Simulation summary

Sr2Rh4AgSn3 (space group P-4m2) was studied in r²SCAN, where its length of lattice vector a equals 4.467 angstrom and its lattice parameter c equals 10.91 angstrom. MgZnSiO4 (space group Cm) was studied in r²SCAN, where its length of lattice vector a equals 10.16 angstrom, its length of lattice vector b equals 6.000 angstrom and its lattice parameter c equals 7.034 angstrom. EuBi2O4Br (space group P4/mmm) was studied in PBEsol, where its length of lattice vector a equals 3.892 angstrom and its lattice parameter c equals 9.148 angstrom. In the lab, it shows a = 3.901, c = 9.179 Å (diffraction). Within r²SCAN, Sc2Te (space group I4/mmm) is found to have a length of lattice vector a of 4.112 angstrom and a lattice parameter c of 16.07 angstrom. ZnPb3S3Se (space group Amm2) was studied in HSE06, where its length of lattice vector a equals 4.203 angstrom, its length of lattice vector b equals 8.334 angstrom, its lattice parameter c equals 11.46 angstrom, its density equals 7.135 g/cc, its mean nearest-neighbor separation equals 2.696 angstrom and its average nearest-neighbor distance around Zn (CN = 6) equals 2.779 angstrom. Within r²SCAN, Mn substituting for Sn in LiNbO3-type ZnSnO3 (space group R3c) (1 in 8) is found to have a length of lattice vector a of 5.237 angstrom, a lattice parameter c of 13.93 angstrom, an average distance from the impurity site to the 6 nearest atoms of 1.944 angstrom and a volumetric strain based on volume per atom of -1.922 %. Within r²SCAN, Cu2CdSnTe4 (space group I-42m) (remark: doubtful: the k-mesh, or the interpolation on it, may be too coarse) is found to have a length of lattice vector a of 6.284 angstrom and a lattice parameter c of 12.28 angstrom. As measured, Cu2CdSnTe4 (I-42m) has a = 6.198, c = 12.256 Å (stannite, 300 K). Pb3CdS2Te2 (space group Pm) was studied in r²SCAN, where its length of lattice vector a equals 7.518 angstrom, its length of lattice vector b equals 4.340 angstrom, its lattice parameter c equals 7.576 angstrom and its interaxial angle β in the conventional cell equals 108.8 deg. HfZr2S4Se2 (space group P-3m1) was studied in r2SCAN+D3(BJ), where its length of lattice vector a equals 3.695 angstrom and its lattice parameter c equals 17.89 angstrom. Within r²SCAN, Au(Cd) in Cd2HgS2Te (space group I-4m2) (1 in 10) is found to have a length of lattice vector a of 4.297 angstrom, a lattice parameter c of 18.44 angstrom, an average distance from the impurity site to the 4 nearest atoms of 2.609 angstrom and a volumetric strain based on volume per atom of -0.897 %. Within r²SCAN, RuAsP (space group P2/m) is found to have a length of lattice vector a of 5.278 angstrom, a length of lattice vector b of 2.952 angstrom, a lattice parameter c of 6.059 angstrom and an interaxial angle β in the conventional cell of 91.69 deg. Within r²SCAN, S(N) (next to 1 Ga and 3 In) in In2GaN3 (space group C2221) (1 in 12) is found to have a length of lattice vector a of 4.941 angstrom, a length of lattice vector b of 14.64 angstrom, a lattice parameter c of 4.912 angstrom, an average distance from the impurity site to the 4 nearest atoms of 2.432 angstrom and a volumetric strain based on volume per atom of 5.378 %. ordered Sn0.1875Ge0.4375Si0.375 (space group Cm) was studied in r²SCAN, where its length of lattice vector a equals 7.051 angstrom, its length of lattice vector b equals 4.070 angstrom and its lattice parameter c equals 26.73 angstrom. Within HSE06, Sb(Te) in FrTe (space group Pbam) (1 in 16) is found to have a length of lattice vector a of 6.400 angstrom, a length of lattice vector b of 12.12 angstrom, a lattice parameter c of 5.041 angstrom, an average distance from the dopant site to its nearest neighbor of 2.770 angstrom and a volumetric strain based on volume per atom of 0.063 %. Cl(P) in wurtzite boron phosphide (space group P63mc) (1 in 36) was studied in r²SCAN, where its length of lattice vector a equals 3.204 angstrom, its lattice parameter c equals 5.300 angstrom, its average distance from the impurity site to the 4 nearest atoms equals 2.258 angstrom and its volumetric strain based on volume per atom equals 0.919 %. PdAgSn4 (space group P4/mmm) was studied in r²SCAN, where its length of lattice vector a equals 4.684 angstrom, its lattice parameter c equals 6.582 angstrom, its density equals 7.925 g/cc, its mean nearest-neighbor separation equals 2.839 angstrom and its minimum distance between any two atoms equals 2.827 angstrom. B substituting for P (next to 3 Mo and 3 W) in TaW2MoP4 (space group P3m1) (1 in 16) was studied in r²SCAN, where its length of lattice vector a equals 3.234 angstrom, its lattice parameter c equals 12.86 angstrom, its average distance from the impurity site to the 6 nearest atoms equals 2.364 angstrom and its volumetric strain based on volume per atom equals -1.432 %. Within r²SCAN, Y(Nb) in NbAu2 (space group P6/mmm) (1 in 9) is found to have a length of lattice vector a of 4.683 angstrom, a lattice parameter c of 2.769 angstrom, an average distance from the impurity site to the 14 nearest atoms of 3.040 angstrom and a volumetric strain based on volume per atom of 1.877 %. Within r²SCAN, Ga(Co) (next to 7 Co, 6 Ge and 1 Ni) in Co5Ni2Ge4 (space group P3m1) (1 in 15) is found to have a length of lattice vector a of 3.984 angstrom, a lattice parameter c of 9.866 angstrom, an average distance from the impurity site to the 14 nearest atoms of 2.625 angstrom and a volumetric strain based on volume per atom of 0.992 %. N(S) (next to 2 Mn and 1 Ni) in MnNiS4 (space group Imma) (6.25% N) was studied in r²SCAN (remark: not the ground state), where its length of lattice vector a equals 6.586 angstrom, its length of lattice vector b equals 6.738 angstrom, its lattice parameter c equals 9.400 angstrom, its average distance from the impurity site to the 3 nearest atoms equals 1.897 angstrom and its volumetric strain based on volume per atom equals -2.764 %. Pd substituting for Ca in Ca2Ta2O7 (space group Fd-3m) (1 in 8) was studied in HSE06, where its length of lattice vector a equals 10.42 angstrom, its average distance from the impurity site to the 2 nearest atoms equals 2.027 angstrom and its volumetric strain based on volume per atom equals -0.367 %. Within r²SCAN, CrIr8 (space group I4/mmm) is found to have a length of lattice vector a of 8.104 angstrom and a lattice parameter c of 3.810 angstrom. Ce(Ti) in C54-titanium disilicide (1 in 12) was studied in PBEsol, where its length of lattice vector a equals 4.817 angstrom, its length of lattice vector b equals 8.255 angstrom, its lattice parameter c equals 8.636 angstrom, its average distance from the impurity site to the 10 nearest atoms equals 2.811 angstrom and its volumetric strain based on volume per atom equals 3.816 %. Within r²SCAN, Mg(Pd) in B20 PdAl (1 in 16) is found to have a length of lattice vector a of 4.887 angstrom, an average distance from the impurity site to the 13 nearest atoms of 2.839 angstrom and a volumetric strain based on volume per atom of 1.379 %. Within r²SCAN, Bi substituting for Te (next to 2 Cd and 2 Zn) in CdZn3STe3 (space group Pmm2) (1 in 12) is found to have a length of lattice vector a of 4.194 angstrom, a length of lattice vector b of 8.688 angstrom, a lattice parameter c of 6.051 angstrom, an average distance from the impurity site to the 4 nearest atoms of 2.780 angstrom and a volumetric strain based on volume per atom of 0.081 %. Al(Au) in NiAuTe4 (space group P2/m) (1 in 4) was studied in r²SCAN, where its length of lattice vector a equals 5.327 angstrom, its length of lattice vector b equals 3.984 angstrom, its lattice parameter c equals 7.143 angstrom, its average distance from the impurity site to the 6 nearest atoms equals 2.767 angstrom and its volumetric strain based on volume per atom equals -3.423 %. Co(Fe) in LiMgFeO3 (space group C2) (1 in 8) was studied in r²SCAN, where its length of lattice vector a equals 5.029 angstrom, its length of lattice vector b equals 8.943 angstrom, its lattice parameter c equals 2.962 angstrom, its average distance from the impurity site to the 6 nearest atoms equals 2.036 angstrom and its volumetric strain based on volume per atom equals -0.262 %. Within r²SCAN, P(Se) (next to 3 Mg and 3 Pb) in MgPbSe2 (space group C2/m) (1 in 16) is found to have a length of lattice vector a of 13.64 angstrom, a length of lattice vector b of 4.094 angstrom, a lattice parameter c of 7.232 angstrom, an average distance from the impurity site to the 6 nearest atoms of 2.789 angstrom and a volumetric strain based on volume per atom of -1.310 %. TaPd (space group P4/nmm) was studied in r²SCAN, where its length of lattice vector a equals 3.289 angstrom and its lattice parameter c equals 6.062 angstrom. Pb(Nb) in rhombohedral potassium niobate (1 in 7) was studied in r²SCAN, where its length of lattice vector a equals 5.720 angstrom, its lattice parameter c equals 7.017 angstrom, its average distance from the impurity site to the 6 nearest atoms equals 2.145 angstrom and its volumetric strain based on volume per atom equals 1.889 %. Hf(Ca) in Ca6Ag16N (space group Im-3m) (1 in 12) was studied in r²SCAN, where its length of lattice vector a equals 9.766 angstrom, its average distance from the dopant site to its nearest neighbor equals 1.959 angstrom and its volumetric strain based on volume per atom equals -0.431 %. Within r²SCAN, Bi substituting for Sn in chalcopyrite CdSnAs2 (space group I-42d) (1 in 8) is found to have a length of lattice vector a of 6.168 angstrom, a lattice parameter c of 12.10 angstrom, an average distance from the impurity site to the 4 nearest atoms of 2.780 angstrom and a volumetric strain based on volume per atom of 1.292 %.